Calculated properties

| Crystal | Space group | System | experimental value | Theory | Remark | Result |
|---|---|---|---|---|---|---|
| lanthanum lead carbide La5Pb3C | P6_3/mcm, No. 193 | substitutional nitrogen impurity at the carbon site (N_C), substitution level 1/4 | - | HSE06 | - | density of electronic states g(E) within roughly 0.4 eV on either side of the Fermi level 0.598 states/eV per atom |
| Co-Cu-Al compound Co3Cu4Al7 | P4/mmm, No. 123 | substitutional zinc impurity at the aluminum site (Zn_Al) (site 1 of 4), 14.3% Zn doping | - | PBEsol | doubtful | total spin magnetic moment of the cell 0.621 Bohr magnetons |
| Ba2AlSiP | P21/m | (010) surface, 17.3 Å film | - | optPBE-vdW | - | IP 3.1 eV |
| strontium vanadium oxide Sr2V2O7 | C2/m, No. 12 | (110) slab, film thickness 11.8 Å | bulk Sr2V2O7 (P-1): band gap = 2.97 eV (powder, UV-visible absorption edge) | HSE06 | - | computed direct gap E_g,dir 5.134 eV |
| nickel cadmium fluoride NiCdF6 | R-3, No. 148 | neutral cadmium-on-nickel antisite defect (Cd_Ni), 32-atom host supercell | - | r2SCAN | - | total spin magnetic moment of the cell 1.999 Bohr magnetons; largest single-site spin moment (m_max) 0.317 Bohr magnetons |
| Ge3 Si4 Sn5 | P3m1, No. 156 | neutral tin vacancy (V_Sn) (site 5 of 5), vs. pure elements, 36 atoms/cell | - | r2SCAN | doubtful: a label or description may not fit the structure that was computed | energy of formation 0.3 eV |
| indium gallium aluminum phosphide In2GaAlP4 | Pc, No. 7 | neutral phosphorus vacancy (V_P) (next to 1 Al, 2 Ga and 1 In), vs. pure elements, 32 atoms/cell | - | HSE06 | doubtful: it includes the strain energy of another functional's geometry | energy of formation 3.6 eV |
| KFeFCl2 | P4/mmm | O substituting for F, 1 in 6 | - | PBEsol | - | computed maximum bandgap in the neighbourhood of the Fermi energy 0.932 eV; computed gap between the highest occupied and lowest unoccupied levels 0.000 eV |
| K2CaBr4 | C2/m | - | - | HSE06 | - | length of lattice vector a 14.56 angstrom; b-axis length 4.301 angstrom; lattice constant c 9.049 angstrom; density 2.976 g cm⁻³; ⟨d_NN⟩ 3.031 angstrom; β (conventional cell) 120.4 ° |
| silver manganese selenide AgMnSe2 | P-3m1, No. 164 | neutral selenium vacancy (V_Se), vs. pure elements, 36 atoms/cell | - | r2SCAN | - | energy of formation 1.3 eV |
| calcium technetium fluoride CaTcF6 | Fm-3m, No. 225 | (110) slab, film thickness 8.8 Å | - | HISS+SOC | - | computed band gap E_g 0.0 eV |
| As3 Cu4 Sb1 Sr4 | I4mm, No. 107 | - | - | r2SCAN | - | density of electronic states g(E) within roughly 0.4 eV on either side of the Fermi level 0.082 states/eV per atom; formation energy referenced to the P4/nmm phases of SrCuAs and SrCuSb 9.506 meV atom⁻¹ |
| O6 Ra1 Sb2 (10-11) | P-31m, No. 162 | film thickness 11.0 Å | - | HSEsol | doubtful: it includes the strain energy of another functional's geometry | surface energy γ 0.9 J m-2 |
| Cd1 Cl2 O1 Pb1 | P2_1/c, No. 14 | - | - | r2SCAN | - | average volume per atom 23 Å3/atom |
| Ta-Nb-Pd compound TaNbPd | P4/nmm, No. 129 | - | - | HSE06 | - | density of electronic states g(E) within roughly 0.2 eV on either side of the Fermi level 0.615 states/eV per atom |
| zirconium cobalt germanide ZrCoGe | P4/nmm, No. 129 | - | - | PBEsol+DMFT | - | maximum dynamically screened moment of a d shell in the paramagnetic state 0.241 Bohr magnetons; largest equal-time local magnetic moment of any d shell 1.423 Bohr magnetons; quasiparticle mass renormalization 1.266 |